We ran OFR2 on Ba3CaRu2Se9 in P-3m1 and found that its average DOS within approximately ±0.4 eV of the Fermi level is 0.836 states/eV per atom.
When ScGaNb2O8 in P-1 (+4.5% biaxial strain in the (010) plane, other dimensions held) is calculated with CHGNet 0.3.0+D3(BJ) (machine-learned potential), the total energy per atom referenced to zero strain is 51.93 meV atom⁻¹ and the mean in-plane stress (negative in compression) is 15.11 GPa.
When beta-tungsten monoboride in Cmcm is calculated with HISS+SOC, the calculated Eg is 0.00 eV. Experimentally, it has a band gap of 0 eV (a metal, no gap).
We ran AM05 on HfV2WO10 in P4 (remark: doubtful: the cell's symmetry or starting geometry may have kept it from a lower structure) and found that its calculated min. direct gap is 1.057 eV.
When Hf3Si4C2Ge5 in R3m is calculated with PET-OMAD-S (machine-learned potential), the volume is 18.4 Å^3/atom.
We ran SevenNet-l3i5 (machine-learned potential) on BiInO3 in Pcca and found that its volume is 16.4 Å^3/atom. In the lab, BiInO3 (Pna21) shows a volume of 13.99 Å³/atom (diffraction).
We ran SevenNet-0 (machine-learned potential) on CaZn2O3 in Immm (lattice parameters set to SrZn2O3 values) and found that its compression modulus is 89 GPa.
We ran MACE-MPA-0+D3(BJ) (machine-learned potential) on SiP2O6F2 in P-3 (-0.75% isotropic strain within the (0001) plane) and found that its total energy per atom referenced to zero strain is 0.536 meV atom⁻¹ and its mean in-plane stress (negative in compression) is -0.931 GPa.
When Hf3Sc3Ru4Ir2 in P4/mmm is calculated with r2SCAN, the average DOS within approximately ±0.4 eV of the Fermi level is 0.264 states/eV per atom.
When Sb3Se4 in R-3m (uniaxial [11-20] strain of -1.2%) is calculated with r2SCAN+D3(BJ), the volume is 27.1 Å^3/atom.
When alpha-selenious anhydride (uniaxial [100] strain of -3.6%) is calculated with evGW0@r2SCAN, the lowest photon energy hν with α ≥ 10 μm⁻¹ is 6.008 eV, the R at 589 nm is 10.66 %, the refractive index at 589 nm is 1.969, the extinction coefficient k at 589 nm is 0.000, the refractive index at 193 nm is 2.955 and the extinction coefficient k at 193 nm is 0.560. In experiments on unstrained SeO2 (P42/mbc), the refractive index is 1.76 (at 589 nm).
We ran HSE06 on Ti5Ir6Cu in Immm and found that its average DOS within approximately ±0.4 eV of the Fermi level is 0.384 states/eV per atom.
We ran PBEsol on orthorhombic tungstia in Pbcn (-1% isotropic strain within the (001) plane) and found that its total energy per atom referenced to zero strain is 0.839 meV atom⁻¹ and its mean in-plane stress (negative in compression) is -1.012 GPa.
We ran LAK on ordered ZnSe0.5S0.5 in P-4m2 and found that its volume is 22.0 Å^3/atom.
We ran r2SCAN on CuZnGa2 in Cmcm (-1% isotropic strain within the (010) plane) and found that its lattice parameter a is 3.781 angstrom, its unit-cell parameter b is 8.675 angstrom, its c-axis lattice parameter is 7.360 angstrom, its density ρ is 7.384 g/cm3, its mean nearest-neighbor separation is 2.479 angstrom and its d_min(Cu–first shell) is 2.467 angstrom.
We ran HSE06 on LiNbRuGe in F-43m and found that its conduction-band effective mass is 0.35 m₀.